formula, symmetry, theory, remark, result, observed
Hf2CoCuGa2, P3m1, r2SCAN, -, maximum magnetic moment on an individual atom 1.20 μ_B; magnetic polarization J 0.00 T; magnitude of the spin polarisation P at the Fermi energy 0.0 %; energy gain of the FM state over the most stable alternative spin configuration -49 meV per magnetic atom, -
antiperovskite Ni3CuN, -, PBE, -, maximum magnetic moment on an individual atom 0.22 μ_B; magnetic polarization J 0.16 T; magnitude of the spin polarisation P at the Fermi energy 17 %, -
LaO2, #205, PBE, -, maximum magnetic moment on an individual atom 0.49 μ_B; magnetic polarization J 0.23 T; energy gain of the FM state over the most stable alternative spin configuration 5 meV per magnetic atom, -
GdBiAl2O6, #146, r2SCAN, the magnetic order is undecided, maximum magnetic moment on an individual atom 6.88 μ_B; magnetic polarization J 0.77 T; energy gain of the FM state over the most stable alternative spin configuration 0.0 meV per magnetic atom, -
EuMn2Sb2, #164, r2SCAN, the magnetic order is undecided, maximum magnetic moment on an individual atom 6.88 μ_B; magnetic polarization J 0.60 T; magnitude of the spin polarisation P at the Fermi energy 92 %; energy gain of the FM state over the most stable alternative spin configuration -138 meV per magnetic atom, -
PbAuF8, #12, r2SCAN, -, maximum magnetic moment on an individual atom 0.43 μ_B; magnetic polarization J 0.00 T; energy gain of the FM state over the most stable alternative spin configuration -9 meV per magnetic atom, -
EuO(OH), Pmn21, r²SCAN+rVV10, -, maximum magnetic moment on an individual atom 5.97 μ_B; magnetic polarization J 1.52 T; energy gain of the FM state over the most stable alternative spin configuration 3 meV per magnetic atom, -
eta carbide (Fe2C), -, r2SCAN, the magnetic order is undecided, maximum magnetic moment on an individual atom 1.94 μ_B; magnetic polarization J 1.58 T; magnitude of the spin polarisation P at the Fermi energy 67 %; energy gain of the FM state over the most stable alternative spin configuration 3 meV per magnetic atom, Fe2C (ε): saturation moment per atom 1.15 μB
K2MnTiSe4, I-42m, r2SCAN, -, maximum magnetic moment on an individual atom 4.27 μ_B; magnetic polarization J 0.00 T; energy gain of the FM state over the most stable alternative spin configuration -6.1 meV per magnetic atom, -
WFeB, #189, PBE, -, maximum magnetic moment on an individual atom 1.28 μ_B; magnetic polarization J 0.00 T; magnitude of the spin polarisation P at the Fermi energy 0.0 %; energy gain of the FM state over the most stable alternative spin configuration -6 meV per magnetic atom, "WFeB (Pnma): ordered moment 0.8 μB (for Fe, 8 K, neutron powder diffraction)"
Mg2Mn3Fe7O16, #8, r²SCAN+U, -, maximum magnetic moment on an individual atom 3.99 μ_B; magnetic polarization J 0.49 T; energy gain of the FM state over the most stable alternative spin configuration -80 meV per magnetic atom, -
TiNb, #65, r2SCAN, -, maximum magnetic moment on an individual atom 0.81 μ_B; magnetic polarization J 0.37 T; magnitude of the spin polarisation P at the Fermi energy 19 %; energy gain of the FM state over the most stable alternative spin configuration 7 meV per magnetic atom, -
Pb2TiTcO6, Amm2, r²SCAN+U, -, maximum magnetic moment on an individual atom 1.49 μ_B; magnetic polarization J 0.00 T; energy gain of the FM state over the most stable alternative spin configuration -306 meV per magnetic atom, -
manganous fluoride, #60, r²SCAN+rVV10, -, maximum magnetic moment on an individual atom 4.18 μ_B; magnetic polarization J 0.00 T; energy gain of the FM state over the most stable alternative spin configuration -33 meV per magnetic atom, "MnF2 (P42/mnm): ordered moment 5.12 μB (for Mn, neutron powder diffraction)"
Mn2FeReO8, #3, r²SCAN+U, -, maximum magnetic moment on an individual atom 3.88 μ_B; magnetic polarization J 0.28 T; magnitude of the spin polarisation P at the Fermi energy 100 %, -
O3-sodium chromium oxide, -, r²SCAN+U+rVV10, -, maximum magnetic moment on an individual atom 2.44 μ_B; magnetic polarization J 0.00 T; energy gain of the FM state over the most stable alternative spin configuration -22 meV per magnetic atom, -